A two-dimensional structure of SnSe$_{2}$ was studied in revPBE (remark: without LO-TO splitting), where its maximum zone-center phonon frequency (no LO-TO splitting) equals 246 cm-1. Cd2Hg2Se3Te in Pm was studied in MACE-MPA-0 (machine-learned potential), where its lowest optical phonon frequency at Γ (imaginary shown as negative) equals 20.81 cm-1. Within r²SCAN, InAl3O6 in R3 (+2.4% biaxial strain in the (0001) plane) is found to have a computed lowest direct band-gap energy E$_{dir}$ of 4.086 eV. Al$_{3}$GaPSbAs$_{2}$ in Amm2 (+2.4% biaxial strain in the (001) plane) was studied in SevenNet-0+D3(BJ) (machine-learned potential), where its strain energy equals 6.996 meV/atom and its mean biaxial stress (tension positive) equals 1.995 GPa. cubic PbRbCl$_{3}$ (at 0.5 GPa) was studied in HSE06@PBE, where its computed energy gap equals 2.52 eV. Within r²SCAN, Al$_{12}$MoTaTi$_{2}$ in P4/mmm (+3% shear strain between [110] and [001]) is found to have an electronic density of states near the Fermi level (within about 0.4 eV) of 0.286 states/eV per atom, a strain energy of 4.948 meV/atom and a τ of 3.417 GPa. Al$_{2}$CuCo$_{2}$ in R$\bar{3}$m (-3.6% biaxial strain in the (0001) plane) was studied in PBE, where its a equals 2.588 angstrom, its lattice parameter c equals 31.39 angstrom, its calculated density equals 6.441 g cm⁻³, its mean distance to the closest neighbouring atom equals 2.482 angstrom and its longest Co bond length in the first coordination shell equals 2.588 angstrom. HgS in P6$_{3}$mc was studied in PET-OMat-S (machine-learned potential), where its volume per atom equals 27.0 Å³/atom. In the lab, HgS (F-43m) shows a volume of 25.05 Å³/atom (diffraction). Within rev-vdW-DF2, MoWV$_{2}$Se$_{8}$ in P$\bar{6}$m2 is found to have a volume per atom of 20.3 Å³/atom. L10 CuNi in P4/mmm was studied in LDA, where its avg. Fermi velocity v$_{F}$ equals 3.108 10⁵ m/s. Within WC, a sheet of WSSe (on the lattice of SnSSe) (remark: doubtful) is found to have an electronic density of states near the Fermi level (within about 0.2 eV) of 0.587 states/eV per atom. Within r2SCAN+rVV10, FePd in R-3m is found to have an electronic density of states near the Fermi level (within about 0.2 eV) of 0.852 states/eV per atom, an avg. Fermi velocity v$_{F}$ of 3.970 10⁵ m/s, a degree of spin polarisation around E$_{F}$ of -68.28 % and a largest atomic spin magnetic moment of 3.157 μ_B. As measured, FePd (CuAu type, P4/mmm) has an ordered moment of 2.9 μB (for Fe, ordered state).